First-principles data

We ran DFT (PBEsol) on ScInAl$_2$O$_6$ in R3 (+1% (11-20) biaxial strain) and found that its strain normal to the (11-20) plane is -0.699 %. We ran DFT (PBEsol) on Sc2GeSi in Amm2 (+1% biaxial strain in the (001) plane) and found that its longest distance from Sc to its first shell of neighbours is 2.986 Å and its strain normal to the (001) plane is -0.296 %. We ran DFT (PBEsol) on GaAl$_2$P$_3$ in Imm2 (remark: doubtful) and found that its mean electron mass is 0.33 electron masses. We ran DFT (PBEsol) on CdCl2 in Pbcn and found that its energy of formation is -1.12 eV per atom. In the lab, CdCl2 (C19, R-3m) shows a formation enthalpy of -391.5 kJ/mol (298.15 K). We ran PBE+U on KNa$_3$Co$_4$F$_{12}$ in Pm and found that its lattice constant a is 5.571 Å, its lattice constant b is 8.005 Å, its lattice constant c is 5.709 Å and its β of the conventional cell is 90.20 °. We ran DFT-LDA on SiC in R-3m and found that its density is 3.116 g/cm³, its mean distance to the nearest neighbour is 1.739 Å, its lattice constant a is 3.057 Å, its lattice constant c is 15.84 Å and its mean distance from the C site to its 4 nearest neighbours is 1.813 Å. In the lab, SiC (mixed 4H and 6H, P63mc) shows a density of 3.21 g/cm³ (ceramic, sintered with 1.5 wt% C added, about 0.6 wt% O in powder). We ran PET-OMAD-S (machine-learned potential) on GeTe in P-6m2 and found that its volume is 25.7 Å³ per atom. When GeTe (Fm-3m) is measured, the volume is 26.81 Å³/atom (diffraction). We ran HSE06@PBE on SnSrZr$_2$O$_6$ in Amm2 and found that its theoretical band gap is 4.57 eV. We ran DFT-LDA on In$_2$GaSb$_3$ in P3m1 (+4.5% (10-10) biaxial strain) and found that its density of states within about 0.2 eV of the Fermi level is 0.066 states/eV per atom. We ran PET-OMAD-S (machine-learned potential) on C11b HfPd$_2$ (+0.8% (001) biaxial strain) and found that its energy relative to the unstrained cell is 1.527 meV/atom and its mean in-plane stress, positive in tension is 1.849 GPa. When Mg$_2$CuGe in F-43m is calculated with rSCAN, the density of states within about 0.2 eV of the Fermi level is 0.405 states/eV per atom and the mean Fermi velocity is 9.444 10⁵ m/s. When HfTiWN$_3$ in P3m1 is calculated with PW91, the energy of formation is -1.14 eV per atom. We ran MACE-MPA-0 (machine-learned potential) on NiW$_2$ in Fm-3m and found that its volume is 15.8 Å³ per atom. We ran PBE+D3(BJ) on HgPBr in Cm (+1.5% (001) biaxial strain) and found that its theoretical band gap is 0.00 eV. When MgZnSSe in P3m1 (-0.8% strain applied along the [0001] axis) is calculated with vdW-DF-C09, the energy relative to the unstrained cell is 0.350 meV/atom and the uniaxial stress, positive in tension is -0.598 GPa. When LaYAl$_2$O$_6$ in P-3m1 is calculated with HSE06@PBE, the theoretical smallest direct gap is 5.289 eV.